First-principles data

formula	symmetry	case	method	remark	result	experiment
Ga2Al3N5	I-4m2	at 6 GPa	r²SCAN	-	theoretical electronic band gap 3.63 eV	Al0.6Ga0.4N (alloy, wurtzite, P63mc): band gap 4.72 eV (film, 295 K, optical transmission)
Cu2GaAlO4	P2/m	on the lattice of Cu2InAlO4	GGA-PBEsol	doubtful	mean electronic dielectric constant ε$_{∞}$ 5.562; static refractive index n(0) averaged over directions 2.358	-
TiVO$_{3}$	Pm-3m, no. 221	at 4 GPa	PBE+U	-	near-Fermi-level density of states (DOS, window half-width ≈ 0.2 eV) 0.610 states/eV per atom; near-E$_{F}$ spin polarization 98.52 %; maximum atom-resolved spin moment 2.671 Bohr magnetons	-
OsMg$_{2}$H$_{6}$	Fm-3m, no. 225	+2% isotropic strain within the (111) plane	GGA-PBEsol	without LO-TO splitting	maximum zone-center phonon frequency (no LO-TO splitting) 2079 cm^-1	-
γ-Si3N4	Fd-3m	at 15 GPa	r²SCAN	-	theoretical direct band gap 4.226 eV	Si3N4 (c (cubic), Fd-3m) at ambient pressure: band gap 4.8 eV
Ga4PAs3	Pmm2	-	LDA	-	theoretical electronic band gap 0.72 eV	Ga4PAs3 (alloy, F-43m): band gap 1.72 eV (film, photoluminescence)
Ti$_{2}$Hf$_{3}$Si$_{3}$	P6$_{3}$/mcm, no. 193	-	PET-OMAD-S (machine-learned potential)	-	wavenumber of the lowest-lying optical phonon at the Brillouin zone centre (negative if imaginary) 67.23 cm^-1	-
Re$_{2}$GaCsO$_{6}$	P4/mmm, no. 123	-1% isotropic strain within the (001) plane	PET-OMat-S (machine-learned potential)	-	strain-induced change in total energy 3.463 meV atom⁻¹; ⟨σ$_{∥}$⟩ (tension positive) -4.111 GPa	-